optB88-vdW gives hexagonal InNi2 (remark: doubtful: it includes the strain energy of another functional's geometry) an E_f of 0.07 eV per atom. LDA predicts that Se in Pm-3m has a cell volume per atom of 22.1 Å³ per atom. Experiment gives Se (P21/c) a volume of 29.25 Å³/atom (150 K, diffraction). r2SCAN predicts that La4ZnAg2Ga in R3m (R3m order with 25% unlike pairs) has an E_f of -0.39 eV per atom. PBEsol+DMFT gives tetragonal CoTa5W4 in P4/mmm, No. 123 a largest persistent d-electron local moment in the paramagnet of 0.393 μB, a largest equal-time local magnetic moment of any d shell of 1.525 μB and a mass enhancement factor of 1.134. HSE06 gives rhombohedral CsLaSTe in R3m, No. 160 (-1.2% equibiaxial strain in (0001)) a lattice strain perpendicular to the (0001) planes of 0.812 %. SCAN predicts that rhombohedral AgHg2Mg4Rh in R-3m, No. 166 has a calculated bandgap of 0.00 eV. PBEsol gives rhombohedral Cd3PbS3Te in R3m, No. 160 a cell volume per atom of 28.6 Å³ per atom. PBEsol gives monoclinic AlCuTi2 in P21/m, No. 11 (uniaxial [100] strain of +2.4%) a density of states N(E) averaged over approximately EF ± 0.2 eV of 0.750 states/eV per atom, a strain energy per atom of 2.714 meV atom⁻¹ and a longitudinal stress in uniaxial tension (+) or compression (−) of 2.708 GPa. PBEsol+DMFT predicts that CrMn3P4 in Pm has a largest persistent d-electron local moment in the paramagnet of 0.782 μB, a largest equal-time local magnetic moment of any d shell of 2.018 μB and a mass enhancement factor of 1.673. TM predicts that trigonal CaO6Rh2 in P-31m, No. 162 has a near-EF spin polarization of -76.58 % and a highest spin magnetic moment among all atomic sites of 0.942 μB. PBEsol predicts that monoclinic Ge3N8SiSn2 in Pm, No. 6 has an electron effective mass of 0.23 mₑ. r2SCAN predicts that Hf5SnSi2 in I4/mcm has a cell volume per atom of 19.4 Å³ per atom.